First-principles data

| crystal | symmetry | case | functional | remark | result | lab value |
|---|---|---|---|---|---|---|
| NaLa2Sb2TeSeI | P4/nmm | - | r2SCAN+rVV10 | - | energy of formation -1.55 eV/atom | - |
| Cs6GaAl3As2Se6 | P21 | - | r2SCAN+rVV10 | - | net moment 0.00 μB/atom | - |
| Rb8Zn8Mo12O47(O2) | P1 | - | r2SCAN | - | bulk modulus 34 GPa | - |
| Sc3Zr6Al2Ge6Te | Pmmn | - | r2SCAN+rVV10 | - | volume 19.6 Å³/atom | - |
| Ti9Pt7N2 | Pm-3m | - | PBEsol | the magnetic order is undecided | largest atomic moment 0.10 μB; magnetisation 0.05 T; size of the spin polarisation at Fermi level 18 %; lead of parallel spins over the best other order 0.0 meV per magnetic atom | - |
| TbTiSi | P4/nmm | (001)-oriented surface | r2SCAN | - | surface energy 0.79 J/m2 | - |
| Sr12GdBi11Cu12S36 | Pm | (011)-oriented surface | r2SCAN | - | surface energy 0.40 J/m2 | - |
| Ti2Co3Si | R-3m | - | r2SCAN | - | energy of formation -0.48 eV/atom | - |
| LaTiS3 | Pnma | - | r2SCAN | - | volume 20.4 Å³/atom | - |
| CsYO2 | R-3m | - | r2SCAN+rVV10 | - | energy of formation -2.97 eV/atom | - |
| Th3Co3Sn4 | I-43d | - | r2SCAN | the magnetic order is undecided | largest atomic moment 1.29 μB; magnetisation 0.00 T; size of the spin polarisation at Fermi level 0.00 %; lead of parallel spins over the best other order -3 meV per magnetic atom | - |
| LiTi2V3O12 | Cmcm | - | PBEsol | - | bulk modulus 36 GPa | - |
| SrSn2TeSe2 | P-3m1 | - | r2SCAN+rVV10 | - | bulk modulus 49 GPa | - |
| Hg5(SO4)S4 | I-4 | - | r2SCAN+rVV10 | - | volume 19.7 Å³/atom | - |
| LiNi2Sn2 | P-3m1 | - | r2SCAN | - | volume 16.4 Å³/atom | - |
| CuZn2GaS4 | I-42m | (110)-oriented surface | r2SCAN | - | surface energy 0.56 J/m2 | - |
| PdCuIn2 | P63/mmc | - | rev-vdW-DF2 | - | calculated band gap 0.00 eV | - |
| BaAc4NiS4 | Pmmn | - | r2SCAN | - | energy above competing phases 36 meV/atom; states at Fermi level 0.47 per eV per atom | - |
| GeTe | P63mc | - | optB86b-vdW | - | energy of formation -0.09 eV/atom | GeTe (R3m): formation enthalpy = -7.8 kcal/mol (298 K) |
| Ta2V3S8 | C2/m | (010)-oriented surface | r2SCAN | - | work function 5.09 eV | - |
| hexagonal NbSi2 | - | - | r2SCAN | - | calculated band gap 0.00 eV | band gap = 0 eV (a metal, no gap) |
| LaZr2VO8 | I-42m | (001) surface | r2SCAN | - | surface energy 0.73 J/m2 | - |
| Sr4CuTa3O12 | P21/c | - | r2SCAN | - | volume 13.1 Å³/atom | - |
| KWO3F | P21/m | - | r2SCAN | - | bulk modulus 40 GPa | - |
| Ni2TiTe2 | Pnma | - | r2SCAN | - | energy of formation -0.48 eV/atom | - |
| RbH | Pm-3m | - | r2SCAN+rVV10 | - | density 3.24 g/cm³; energy above competing phases 21 meV/atom; cohesive energy 1.84 eV/atom | RbH (Fm-3m): density = 2.59 g/cm³ (298 K), cohesive energy = 1.82 eV per atom |
| Zr3Ru2OsB3 | Amm2 | - | r2SCAN | - | energy of formation -0.74 eV/atom | - |
| LiC6 | P6/mmm | - | r2SCAN | - | calculated band gap 0.00 eV | band gap = 0 eV (a metal, no gap) |
| Li4Ru6Ga2Al5 | I4/mmm | - | r2SCAN+rVV10 | - | volume 14.6 Å³/atom | - |
| Cs2MgCl4 | Pnma | (001)-oriented surface | r2SCAN+rVV10 | - | ionization energy 6.53 eV | - |
| Li12BiNb3O16 | R3m | - | r2SCAN | - | energy of formation -2.38 eV/atom | - |
| LaMgGe | P4/nmm | (110)-oriented surface | r2SCAN | - | surface energy 0.94 J/m2 | - |